- GdCrGe3 in P63/mmc, no. 194: r2SCAN volume 18.6 Å³ per atom
- Bi9Zn2Br9 in P321, no. 150: r2SCAN volume 40.5 Å³ per atom
- Li2Mg3F8 in C2/m: r2SCAN volume 10.8 Å³ per atom
- Cu2ScAlO4 in C2/m, no. 12: HSE06 volume 11.4 Å³ per atom
- Bi2InS4Cl in C2/m: vdW-DF3-opt2 volume 23.2 Å³ per atom
- La2Rh3Bi in R-3m: r²SCAN+rVV10 volume 20.8 Å³ per atom
- sodium sulphite (Na2SO3) in P-3, no. 147: r2SCAN volume 13.0 Å³ per atom [experiment: volume 13.10 Å³/atom (diffraction)]
- thallium cadmium chloride (TlCdCl3) in Cmcm, no. 63: r²SCAN+rVV10 volume 25.8 Å³ per atom [experiment: TlCdCl3 (Pnma): volume 26.44 Å³/atom (diffraction)]
- K3VO4·3H2O in R3: r2SCAN volume 13.8 Å³ per atom
- LiTiO2 in I41/amd: PBE volume 8.8 Å³ per atom
- zinc-blende GaP in F-43m: HSE06 volume 20.4 Å³ per atom [experiment: volume 20.24 Å³/atom (diffraction)]
- GdPd2Al3 in P6/mmm, no. 191: r2SCAN volume 17.6 Å³ per atom [experiment: volume 17.60 Å³/atom (diffraction)]
- Mg3Pd in P63/mmc, no. 194: r2SCAN volume 19.4 Å³ per atom [experiment: Mg3Pd (P63cm): volume 19.39 Å³/atom (293 K, diffraction)]
- lithium tetrahydroberyllate (Li2BeH4) in Fd-3m, no. 227: r²SCAN+rVV10 volume 7.3 Å³ per atom [experiment: Li2BeH4 (P21/c): volume 8.76 Å³/atom (293 K, diffraction)]
- caesium lithium tungstate (CsLiWO4) in F-43m, no. 216: r2SCAN volume 21.6 Å³ per atom
- titanium oxybromide (TiOBr) in Pmmn, no. 59: HSE06+D3 volume 18.1 Å³ per atom [experiment: TiOBr (P21/m): volume 18.60 Å³/atom (18 K, diffraction)]